Computed values

TaS2 (tantalum disulphide), sheet by PET-OMat-S (machine-learned potential) → mean in-plane Young's modulus of the sheet 84.92 N/m
CdSc2SnO6 in P-6m2 by GGA-PBEsol (remark: doubtful: it includes the strain energy of another functional's geometry) → energy of formation -2.30 eV per atom
ordered Zr0.25Hf0.75O2 in C222 by SevenNet-l3i5+D3(BJ) (machine-learned potential) → bulk modulus 186 GPa
Hf4TiC2N3 in R3m by GGA-PBEsol → density of states within about 0.2 eV of the Fermi level 0.249 states/eV per atom
SrTiO3 (strontium titanium oxide) in P4mm, +0.8% biaxial strain in the (001) plane by GGA-PBEsol → calculated smallest direct gap 2.184 eV [experiment: unstrained SrTiO3 (cubic perovskite, Pm-3m): smallest direct gap 3.77 eV (single crystal, 300 K, spectroscopic ellipsometry)]
TaV2MoCN3 in P3m1, +1.2% biaxial strain in the (0001) plane by GGA-PBE → density of states at the Fermi level 0.290 states/eV per atom, energy relative to the unstrained cell 5.607 meV/atom, mean in-plane stress, positive in tension 7.506 GPa
Sr2PbTiO6 in Amm2 by GGA-PBE (remark: doubtful) → hole mass (harmonic mean over directions) 1.552 m_e
In2Sc5AlN8 in P3m1 by PW91 (remark: doubtful: it includes the strain energy of another functional's geometry) → energy of formation -1.20 eV per atom
La2TaSbO8 in Cm, +2% biaxial strain in the (010) plane, other dimensions held by r²SCAN → mean electron mass 1.42 electron masses
VS2 (vanadium(IV) sulfide), sheet, +1% biaxial strain in its plane by PBE+U → net moment 0.33 μB per atom
Rb4GaVF12 in P-3m1, +3% uniaxial strain along [0001], other dimensions held by GGA-PBEsol → mean distance to the nearest neighbour 2.050 Å, shortest distance from Rb to its first shell of neighbours 2.699 Å, longest distance from Rb to its first shell of neighbours 2.961 Å
Co (cobalt metal) in Fm-3m by LDA → volume 10.2 Å³ per atom [experiment: volume 11.13 Å³/atom (291 K, diffraction)]
La3Ni2 in R-3 by GGA-PBEsol → calculated band gap 0.00 eV
BaSrHf2O6 in P4/mmm by LAK → mean electron mass 0.48 electron masses
Pt3NiAl4 in R3 by TPSS → energy of formation -0.92 eV per atom
PbCaSn2O6 in P4/mmm, at 16 GPa by LDA → calculated band gap 1.89 eV